DFT results

Calculations on Ca2ZnN2 (I4/mmm) with PET-OMat-S (machine-learned potential) yield a volume per atom of 16 Å3/atom. Measurements on Ca2ZnN2 (I4/mmm) find a volume of 16.26 Å³/atom (diffraction).
Calculations on a (100)-oriented surface of epsilon-Ag3Sn (Pmmn, orthorhombic) (7.3 Å slab) with DFT-PBE yield a vacuum work function of 4.4 eV.
With PBE+D3, we obtain for nitrogen replacing oxygen (N(O)) (site 2 of 4) in orthorhombic ordered Mg0.5Cd0.5SO4 (Amm2, orthorhombic) (doped with 6.25% nitrogen) a total magnetic moment per cell of 1 Bohr magnetons and a maximum atom-resolved spin moment of 0.279 Bohr magnetons.
Calculations on tetragonal Ga3Zr (I4/mmm, tetragonal) with DFT-PBE yield a density of states within about 0.2 eV of the Fermi energy of 0.291 states/eV per atom and an average band velocity magnitude at EF of 7.187 10⁵ m/s.